Simulation summary

zinc-blende gallium(III) arsenide by hybrid DFT (HSE06) → calculated bandgap energy 1.4 eV; vs expt.: band gap = 1.4 eV (300 K)
Ga$_4$N$_3$As (P3m1) by PET-MAD-S 1.6 (machine-learned potential) (remark: without LO-TO splitting) → highest-frequency Γ mode without LO–TO splitting 660 1/cm
Sr2Nb2O7 (C2/m) by SCAN+rVV10 (remark: doubtful: it includes the strain energy of another functional's geometry) → E$_f$ -3.2 eV atom⁻¹
Al$_2$ZnSrO$_5$ (C2) by optB88-vdW → m$_h$* (harmonic average over directions) 2.286 mₑ
GaZn$_3$AlSe$_6$ (R3m) by BEEF-vdW (remark: without LO-TO splitting) → highest-frequency Γ mode without LO–TO splitting 326 1/cm
ordered GaP$_{0.4}$Sb$_{0.6}$ (Imm2) by hybrid DFT (HSE06) → calculated bandgap energy 0.8 eV; vs expt.: GaP0.4Sb0.6 (alloy, zinc blende, F-43m): band gap = 1.04 eV (film, 300 K, spectroscopic ellipsometry)
calcium nitride fluoride (Fd$\bar{3}$m) by DFT (r2SCAN) → electron band mass 0.48 mₑ
AlSc$_2$ (I4/mmm) by revTPSS → E$_f$ -0.3 eV atom⁻¹
In3GaSb4 (P-43m) by hybrid DFT (HSE06) → calculated direct gap E$_g$,dir 0.281 eV
tetragonal Cu$_3$AsS$_4$ by SCAN+rVV10 → density of electronic states g(E) within roughly 0.2 eV on either side of the Fermi level 0.089 states/eV per atom
AgBa$_2$As (R3m) by DFT (r2SCAN) → E$_f$ -0.8 eV atom⁻¹
MnPdLaGe$_2$ (I$\bar{4}$m2), +1% biaxial strain in the (110) plane by DFT (r2SCAN) → lowest ω$_{opt}$(Γ) (< 0 if imaginary) 70.56 1/cm
InCuCoTi (F$\bar{4}$3m) by DFT (r2SCAN) → E$_f$ -0.1 eV atom⁻¹
NbV (P4/nmm) by optPBE-vdW (remark: without LO-TO splitting) → highest-frequency Γ mode without LO–TO splitting 248 1/cm
Zn$_3$Ni$_2$Ru (P4/mmm) by AM05 → density of electronic states g(E) within roughly 0.2 eV on either side of the Fermi level 0.805 states/eV per atom
Ga$_2$Li$_2$S$_3$Se (C2), +6.75% shear strain between [001] and [010] by DFT (r2SCAN) → ⟨d$_{NN}$⟩ 2.327 angstrom, d$_{min}$(Se–first shell) 2.389 angstrom, maximum distance from Se to its first-shell neighbors 2.566 angstrom